Calculated properties

Crystal  Symmetry  Case  experimental value  Theory  Computed energy gap [eV]
TiFeO3  R32  -  -  r²SCAN  0.00
TiTaGe2  Amm2  (010) surface plane, 6.0 Å film  -  r²SCAN  0.00
Sb2NbVO10  Pm  -  -  PBEsol  0.92
MgAg2Al  Fm-3m  (110) surface, 9.2 Å film  -  PBEsol  0.00
In3AlGa2P3As3  P31m  (10-10) surface, 12.3 Å film  -  HSE06@PBE  1.60
tetradymite (Bi2Te2S)  -  two-dimensional crystal, 2 layers  bulk Bi2Te2S (R-3m): band gap = 0.22 eV (polycrystal, from the Seebeck coefficient against temperature)  HSEsol  1.02
InAl3GaSb5  Pm  -  -  B3LYP  1.43
B1 SrTe  -  -  smallest direct gap = 3.6 eV (optical spectroscopy)  PBEsol  1.53
Y2ScInN4  Pmmm  -  -  RPBE  0.73
M'-YTaO4  P2/c  (010) surface, 16.6 Å film  YTaO4 (P2/c): optical gap = 5.1 eV (at an unstated temperature, from absorption and luminescence, on a powder)  PBE  4.07
NiPdSi2  P21  (100) surface, 4.5 Å film  -  r²SCAN  0.00
Pt2GeSi  Pmn21  (100) surface plane, 3.7 Å film  -  PBE  0.00